DFT results

## InAl$_7$N$_8$ (Cm, no. 8)
HSE06 results
static dielectric constant: 8.5

## TlRh$_5$S$_8$ (P-1, no. 2), temperature: 300
Boltzmann equation in r2SCAN results
direction-averaged lattice contribution to the thermal conductivity at room temperature from Boltzmann transport theory at the r2SCAN level: 2.04 W/mK
lowest principal lattice thermal conductivity at room temperature from the phonon Boltzmann equation with r2SCAN force constants: 1.03 W/mK
ratio of maximum to minimum directional lattice thermal conductivity at room temperature from the Boltzmann transport equation with the r2SCAN functional: 3.77
r2SCAN BTE mode-averaged phonon linewidth normalized by frequency at room temperature: 2.04 %
wave-like tunneling fraction of the lattice thermal conductivity at room temperature from the Boltzmann transport equation with r2SCAN: 13.22 %

## chromium(II) fluoride (P2$_1$/c, no. 14)
r2SCAN+U results
net magnetization: 1.33 μB/atom

## TiSn$_2$O$_6$ (P4$_2$/mnm, no. 136), temperature: 300
r²SCAN results
κ$_L$,c(300 K) from DFT (r2SCAN) + phonon BTE: 20.91 W/mK

## GaAlSb2 (R3m)
HSE06 results
calculated min. direct gap: 1.05 eV
calculated band gap with SOC: 0.82 eV

## InAlP2 (I212121)
r²SCAN results
mass per unit volume: 3.69 g/cm^3
decomposition energy ΔE$_d$ (compound minus competing phases): 6 meV atom⁻¹
cohesion energy: 3.75 eV/atom

## Mg$_{15}$CoO$_{16}$ (P4/mmm, no. 123)
r2SCAN+U results
mean free path at which the normalized cumulative κ$_{ph}$ reaches 0.5 at room temperature in r²SCAN+U BTE calculations: 178.5 nm
4-phonon to total scattering rate ratio τ$_{4ph}$⁻¹/τ$_{tot}$⁻¹ for heat-carrying modes (phonon BTE, r2SCAN+U, 300 K): 5.0 %
r2SCAN+U isotope effect P = κ$_{pure}$/κ$_{nat}$ − 1 on the lattice thermal conductivity at room temperature: 5.5 %

## LaOTe2 (Cmcm)
r2SCAN+rVV10 results
E$_f$: -1.99 eV/atom

## PbBi$_6$O$_{12}$ (P-1, no. 2)
r²SCAN results
K$_0$: 64 GPa

## gold(I) chloride (P4$_2$/ncm, no. 138)
r²SCAN results
E$_f$: -0.31 eV/atom
expt.: AuCl (I41/amd): formation enthalpy = -35 kJ/mol (298 K)

## NbO2 (C2/m)
r2SCAN+rVV10 results
volume per atom: 11.5 Å³/atom
expt.: NbO2 (I41/a): volume = 11.59 Å³/atom (diffraction)

## GaAlSe$_3$ (Cm, no. 8)
HSE06 results
calculated min. direct gap: 2.14 eV

## Sc$_3$Ru$_4$In (Im-3m, no. 229)
r²SCAN results
E$_f$: -0.47 eV/atom

## InAs3Te6 (Cm)
HSEsol results
calculated min. direct gap: 0.90 eV
calculated band gap with SOC: 0.47 eV
mass per unit volume: 6.41 g/cm^3
decomposition energy ΔE$_d$ (compound minus competing phases): 24 meV atom⁻¹

## Hf$_2$TiSnB$_4$ (P-6m2, no. 187)
HSE06 results
calculated energy gap: 0.00 eV

## RhTa$_{13}$O$_{34}$ (P1, no. 1)
G0W0 with the Bethe-Salpeter equation (from r2SCAN) results
lowest direct exciton energy (G0W0+BSE): 1.89 eV
E$_b$ (lowest singlet exciton, G0W0 QP levels): 1.35 eV